According to PBE, SrZrN2 in R-3m has a volume of 15 Å³/atom.
At the WC level, ordered Al0.25Ga0.75P in P-43m (+2.4% (001) biaxial strain, out-of-plane dimension fixed) (remark: doubtful) shows a mean electron mass of 0.31 m_e.
At the r2SCAN+rVV10 level, tetragonal BaO2 in I4/mmm (remark: without LO-TO splitting) shows a top optical phonon of 914 cm-1. Experiment gives it a highest zone-centre phonon of 843 cm⁻¹ (powder, Raman).
According to r2SCAN, HfRuSi in F-43m (at 16 GPa) has a density of states within about 0.2 eV of the Fermi level of 1.138 states/eV per atom and a mean Fermi velocity of 3.436 10⁵ m/s.
According to PBEsol, Tl2InI3 in Cmmm (at 4.5 GPa) has a lattice constant a of 5.572 Å, a lattice constant b of 16.73 Å, a lattice constant c of 3.940 Å, a density of 8.179 g/cm³, a mean distance to the nearest neighbour of 3.407 Å and a shortest distance from I to its first shell of neighbours of 3.402 Å.
According to LDA, MnFeGe2 in P6/mmm ((0001) in-plane biaxial strain of +0.5%) has a strain normal to the (0001) plane of -0.262 %.
According to AM05, stannic oxide in P6_222 has a mean electron mass of 0.40 m_e. As measured, SnO2 (P42/mnm) has an electron mass of 0.3 m_e (density-of-states).
According to SevenNet-0+D3(BJ) (machine-learned potential), Al2AsP in P-4m2 has a bulk modulus of 87 GPa.
At the HSE06@PBE level, Au2TeO3 in Pma2 shows a calculated smallest direct gap of 1.585 eV.
According to PBE, wurtzite aluminum antimonide in P6_3mc ((0001) in-plane biaxial strain of -0.5%) has a volume of 30 Å³/atom. In the lab, unstrained AlSb (F-43m) shows a volume of 28.86 Å³/atom (diffraction).
According to PBEsol, ilmenite LN (at 12 GPa) has a volume of 10 Å³/atom. As measured, LiNbO3 (R-3) at ambient pressure has a volume of 11.26 Å³/atom (diffraction).
According to MACE-MPA-0 (machine-learned potential), 21R-silicon carbide (+0.5% uniaxial strain parallel to [0001]) has an energy relative to the unstrained cell of 0.425 meV/atom and a uniaxial stress, positive in tension of 2.571 GPa.
At the MACE-MPA-0 (machine-learned potential) level, Ga2Al2GeO8 in C2/m shows a lowest optical phonon at the zone centre (negative if imaginary) of 142.4 cm⁻¹.
At the r2SCAN level, ThTc2Si2 in I4/mmm (+1.6% biaxial strain in the (001) plane) shows a volume of 18 Å³/atom.
According to MACE-MPA-0 (machine-learned potential), Nb2TiVO8 in Pmmm has a lowest optical phonon at the zone centre (negative if imaginary) of -112.2 cm⁻¹.
According to PBE, Ti2AlCu in P4/mmm has a density of states within about 0.2 eV of the Fermi level of 0.898 states/eV per atom and a mean Fermi velocity of 2.690 10⁵ m/s.
According to PBEsol, half-Heusler VNiAs in F-43m has a volume of 14 Å³/atom.
At the MACE-MPA-0 (machine-learned potential) level, La2CuIn in P4/mmm shows an energy of formation of -0.3 eV/atom.
At the CHGNet 0.3.0 (machine-learned potential) level, SrAl2ZrO6 in Imm2 (at 3 GPa) shows a volume of 10 Å³/atom.
According to r2SCAN, YCo5 in P6/mmm has a density of states within about 0.2 eV of the Fermi level of 1.159 states/eV per atom, a spin polarisation near the Fermi level of -77.95 % and a largest spin moment on one atom of 1.751 μB. Experiment gives it an ordered moment of 1.77 μB (CaCu5 type, for Co, 2c site, neutron diffraction).
According to PBE, ordered W0.5Mo0.5O3 in P4/mmm has a lattice constant a of 3.821 Å, a lattice constant c of 7.642 Å, a density of 5.593 g/cm³, a mean distance to the nearest neighbour of 1.909 Å, a shortest distance from Mo to its first shell of neighbours of 1.907 Å and a longest distance from Mo to its first shell of neighbours of 1.910 Å.
At the PBEsol level, Ca2SnPI3 in P4/mmm (remark: doubtful: the k-mesh, or the interpolation on it, may be too coarse) shows a density of states within about 0.2 eV of the Fermi level of 0.065 states/eV per atom.
At the PET-OMat-S+D3(BJ) (machine-learned potential) level, cadmium(II) chloride in R-3m ((0001) in-plane biaxial strain of +1.5%) shows a lowest optical phonon at the zone centre (negative if imaginary) of 125.0 cm⁻¹.
According to SevenNet-0 (machine-learned potential), HfSi2C3 in P3m1 has a shear modulus (Hill average) of 57.26 GPa, a Young's modulus (Hill average) of 156.5 GPa, an elastic constant C11 of 320.1 GPa, an elastic constant C12 of 140.4 GPa, an elastic constant C13 of 118.5 GPa and an elastic constant C33 of 369.4 GPa.
At the PET-OMAD-S (machine-learned potential) level, ordered Ba0.5Sr0.5HfO3 in P4/mmm ((110) in-plane biaxial strain of -1.6%) shows an energy relative to the unstrained cell of 7.566 meV/atom and a mean in-plane stress, positive in tension of -5.539 GPa.
According to PET-OMat-S (machine-learned potential), ordered Si0.5Ge0.5O2 in P2_1/c (+2.25% (001) biaxial strain, out-of-plane dimension fixed) has an energy relative to the unstrained cell of 13.30 meV/atom and a mean in-plane stress, positive in tension of 10.00 GPa.
According to r2SCAN+rVV10, YLu3Ni4Sb4 in P-43m (at 3 GPa) has a volume of 20 Å³/atom.
At the PBEsol level, ordered Ba0.5Ca0.5FBr in R3m shows a hole mass (harmonic mean over directions) of 1.808 m_e.
At the PBE level, potassium niobium oxide in Pm-3m (-2.25% (110) biaxial strain, out-of-plane dimension fixed) shows a mean distance to the nearest neighbour of 2.139 Å, a shortest distance from Nb to its first shell of neighbours of 1.967 Å and a longest distance from Nb to its first shell of neighbours of 1.990 Å.
According to PBE+U, NaCa3V4O12 in R-3 has a lattice constant a of 10.78 Å and a lattice constant c of 6.670 Å.
According to PBEsol, InBNAs in R3m (at 2 GPa) has a volume of 14 Å³/atom.
At the PBEsol level, YScGaN3 in Cm ((001) in-plane biaxial strain of -3%) shows a longest distance from Ga to its first shell of neighbours of 2.311 Å and a strain normal to the (001) plane of 1.796 %.